Computed values

## TiMo2ReS8 [Imm2, #44], +1% uniaxial strain parallel to [100]
rSCAN results
DOS within ~0.4 eV of E$_{F}$: 0.166 states/eV per atom

## rhombohedral BiGa$_{2}$Sb [R3m]
GGA-PBEsol results
mean atomic volume: 30.1 Å³/atom

## B2 RuSc [Pm$\bar{3}$m]
GGA-PBE results
mean atomic volume: 16.6 Å³/atom
experiment: volume 16.43 Å³/atom (diffraction)

## In$_{2}$SSe, isolated sheet
GGA-PBEsol results
calculated E$_{gap}$: 1.75 eV

## hcp Tc [P6$_{3}$/mmc]
GGA-PBEsol results
ρλ figure of merit for c-axis transport: 3.916 10⁻¹⁶ Ω m²

## rhombohedral BrCo$_{2}$P [R3m]
SevenNet-l3i5 (machine-learned potential) results
C$_{44}$: 22.82 GPa
ν (Hill average): 0.380
longitudinal sound velocity v$_{l}$ (polycrystalline): 4.460 km s⁻¹
transverse wave speed c$_{T}$ in a polycrystalline solid: 1.965 km s⁻¹
elastic-constant Debye temperature T$_{D}$: 261.1 K

## CoCuTe4 [P21/c], +3% biaxial strain in the (001) plane, other dimensions held
PW91 results
DOS within ~0.4 eV of E$_{F}$: 0.489 states/eV per atom
strain energy E$_{s}$: 18.34 meV atom⁻¹
avg. in-plane stress (+ = tension): 3.910 GPa

## matlockite-type BaClF [P4/nmm]
GGA-PBE results
calculated E$_{gap}$: 5.39 eV

## In3GaTe4, sheet, +1.5% biaxial strain in its plane
GGA-PBE results
strain energy E$_{s}$: 2.461 meV atom⁻¹
average in-plane stress (tensile positive): 0.781 N/m

## Ni [Fm-3m]
GGA-PBE results
DOS within ~0.2 eV of E$_{F}$: 1.575 states/eV per atom
average band velocity magnitude at E$_{F}$: 2.962 10⁵ m/s
spin polarization near E$_{F}$: -78.39 %
largest single-site spin moment (m$_{max}$): 0.683 μB
experiment: ordered moment 0.6 μB (for Ni, reduced to saturation at 0 K)

## orthorhombic Al$_{2}$N$_{3}$Y [Cmc2$_{1}$], +1% uniaxial strain along [010]
GGA-PBE results
CBM effective mass: 0.61 m_e

## monoclinic Al$_{3}$GaO$_{6}$ [Cm]
DFT-LDA results
calculated minimum direct band gap: 3.936 eV
experiment: Al3GaO6 (alloy, R-3c): band gap 7.88 eV (film, XPS energy-loss onset)

## monoclinic GeMnS$_{2}$ [C2/m]
WC results
magnetic moment: 0.00 μB per atom

## trigonal ClSbSr$_{2}$ [P3m1]
DFT-LDA results
remark: doubtful
hole effective mass (harmonic mean over directions): 0.921 m_e

## In2GaAlP4 (indium gallium aluminum phosphide) [P3m1]
r2SCAN+D3(BJ) results
calculated minimum direct band gap: 1.032 eV

## orthorhombic BeS$_{2}$ [Cccm], +4.5% biaxial strain in the (001) plane
PET-OMat-S (machine-learned potential) results
strain energy E$_{s}$: 27.61 meV atom⁻¹
avg. in-plane stress (+ = tension): 4.250 GPa

## CdZn4S5 [R3m], +2% uniaxial strain along [0001], other dimensions held
GGA-PBEsol results
CBM effective mass: 0.15 m_e

## tetragonal InN$_{2}$Sc [P$\bar{4}$m2], +1% biaxial strain in the (001) plane
GW (G₀W₀@PBE) results
calculated E$_{gap}$: 2.10 eV

## hexagonal HfN$_{2}$Zr [P$\bar{6}$m2]
GGA-PBE results
mean atomic volume: 11.9 Å³/atom

## ordered InAl0.5Ga0.5O3 [R3], -3% equibiaxial strain in (0001)
PBE+D3 results
remark: doubtful
hole effective mass (harmonic mean over directions): 2.123 m_e

## monoclinic As$_{2}$GeOSi [P2$_{1}$]
WC results
calculated E$_{gap}$: 0.86 eV

## Ga2Al3As5 [I-4m2], +1.6% biaxial strain in the (001) plane, other dimensions held
CHGNet 0.3.0 (machine-learned potential) results
strain energy E$_{s}$: 4.712 meV atom⁻¹
avg. in-plane stress (+ = tension): 1.890 GPa

## hexagonal O$_{9}$TlW$_{3}$ [P6mm], -2.4% biaxial strain in the (10-10) plane
GGA-PBE results
calculated E$_{gap}$: 0.00 eV

## trigonal MgO$_{3}$Zn$_{2}$ [P3m1]
MACE-MPA-0 (machine-learned potential) results
mean atomic volume: 12.4 Å³/atom